Q: What does WC give for AlBN2 (Pmn21) (at 8 GPa)?
A: The computed band-gap energy is 4.19 eV.

Task: estimate the PET-OMat-S (machine-learned potential) result for Mg2GaAl2 (P2/m) (remark: doubtful).
Answer: ΔEf -0.03 eV per atom

Q: What does MACE-MPA-0 (machine-learned potential) give for BaSrLaNbO6 (Cm)?
A: The average volume per atom is 16.1 Å³ per atom.

Task: estimate the PET-OMat-S (machine-learned potential) result for SrCa2SiCl2 (Immm).
Answer: maximum zone-centre vibrational frequency of the computational cell 288.2 cm-1

Q: What does HSE06 give for rocksalt chromium monocarbide (+0.8% biaxial strain in the (110) plane) (remark: without LO-TO splitting)?
A: The highest optical phonon frequency at Γ is 491 cm-1.

Q: What does revTPSS give for alpha-TiCr2 (+3% biaxial strain in the (001) plane, other dimensions held)?
A: The N(E) within ~0.2 eV of EF is 0.565 states/eV per atom, the strain energy Es is 30.53 meV per atom and the ⟨σ∥⟩ (tension positive) is 12.74 GPa.

Q: What does r²SCAN+rVV10 give for Co2Ni4In2BC (I4/mmm) (on the lattice of Ir2Ni4In2BC)?
A: The net spin moment is 0.28 μB per atom.

Task: estimate the r²SCAN+D3(BJ) result for zinc-blende GaN (F-43m) (-3% biaxial strain in the (110) plane, other dimensions held).
Answer: strain energy Es 33.55 meV per atom and ⟨σ∥⟩ (tension positive) -16.59 GPa

Task: estimate the B3LYP result for Li2SOH2 (Pmn21).
Answer: computed minimum direct band gap 4.950 eV

Task: estimate the HSE06 result for Rb2TaSI5 (I4mm) (remark: without LO-TO splitting).
Answer: highest optical phonon frequency at Γ 497 cm-1

Q: What does HSE12s give for Ti6Si2C (P-62m)?
A: The N(E) within ~0.2 eV of EF is 0.288 states/eV per atom.

Task: estimate the PET-OMAD-S+D3(BJ) (machine-learned potential) result for KLiMgTe2 (P3m1).
Answer: G_Hill 15.18 GPa, VRH-averaged elastic modulus E 38.31 GPa, C11 49.23 GPa, C12 20.94 GPa, C13 15.07 GPa and C33 42.09 GPa

Q: What does PBEsol give for Hf3Se (Cmcm)?
A: The ΔEf is -0.63 eV per atom.

Q: What does SevenNet-0 (machine-learned potential) give for AgRuAu2 (I-4m2) (remark: doubtful: it relaxed to a cell whose proportions differ from the given one's by over 8%)?
A: The ΔEf is 0.40 eV per atom.

Q: What does LDA give for In2Ga2P3As (Cmm2) (remark: doubtful: it includes the strain energy of another functional's geometry)?
A: The ΔEf is -0.27 eV per atom.

Task: estimate the PBEsol result for In2ScAsS3 (Cm) (remark: doubtful).
Answer: directionally averaged hole effective mass (harmonic mean) 0.386 m_0

Q: What does PBEsol give for Cu2CdZnO4 (I-42m)?
A: The frequency of the lowest Γ-point optical mode (negative values denote imaginary frequencies) is 100.0 cm-1.

Task: estimate the PET-OMat-S (machine-learned potential) result for MgGePAs (R3m) (remark: without LO-TO splitting).
Answer: highest optical phonon frequency at Γ 386 cm-1

Task: estimate the PBEsol+D3(BJ) result for InGa3P2Bi2 (Pm) (remark: doubtful: it includes the strain energy of another functional's geometry).
Answer: ΔEf 0.01 eV per atom

Task: estimate the r²SCAN+D4 result for Sb4Se3 (R-3m).
Answer: ΔEf -0.18 eV per atom

Q: What does PBEsol give for W3Pd (Pm-3n)?
A: The compression modulus is 299 GPa.

Task: estimate the vdW-DF3-opt2 result for B2 ScRu (Pm-3m).
Answer: N(E) within ~0.4 eV of EF 0.913 states/eV per atom

Q: What does TASK give for Ba2Sr2AsSbI2 (P2/m)?
A: The computed band-gap energy is 2.11 eV.

Q: What does HSE06 give for V4ZnAlC2 (P-6m2) (on the lattice of V4AuAlC2)?
A: The N(E) within ~0.2 eV of EF is 0.443 states/eV per atom.

Task: estimate the PET-OMat-S (machine-learned potential) result for BeTe (beryllium telluride) (F-43m) (-0.75% uniaxial strain along [110]) (remark: without LO-TO splitting).
Answer: highest optical phonon frequency at Γ 464 cm-1
When BeTe (F-43m) is measured, the highest zone-centre phonon is 461 cm⁻¹ (film, Raman scattering).

Task: estimate the SG4 result for WP2 (tungsten diphosphide) (C2/m).
Answer: ΔEf -0.51 eV per atom

Q: What does r2SCAN give for Ca2PdPtH8 (C2/m)?
A: The ε∞ (isotropic average) is 5.757 and the long-wavelength refractive index n∞ averaged over polarisation directions is 2.399.

Task: estimate the r2SCAN result for KZrF5 (Immm) (-1.5% biaxial strain in the (001) plane, other dimensions held).
Answer: computed band-gap energy 6.79 eV

Task: estimate the GFN1-xTB (tight binding) result for Sn4Si3C (P3m1) (remark: without LO-TO splitting).
Answer: highest optical phonon frequency at Γ 548 cm-1

Task: estimate the PBEsol result for LuZr2N3 (I4/mmm).
Answer: N(E) within ~0.2 eV of EF 0.260 states/eV per atom, G_Hill 167.4 GPa, VRH-averaged elastic modulus E 408.2 GPa, C11 450.8 GPa, C12 177.5 GPa and C13 102.3 GPa

Q: What does r²SCAN+D4 give for SrO3 (Aea2) (+4.5% shear strain between [100] and [010])?
A: The computed minimum direct band gap is 2.882 eV.

Task: estimate the PBEsol result for LaIr3Pt2 (P6/mmm).
Answer: N(E) within ~0.2 eV of EF 0.821 states/eV per atom, G_Hill 103.6 GPa, VRH-averaged elastic modulus E 270.7 GPa, C11 343.5 GPa, C12 176.0 GPa and C13 153.9 GPa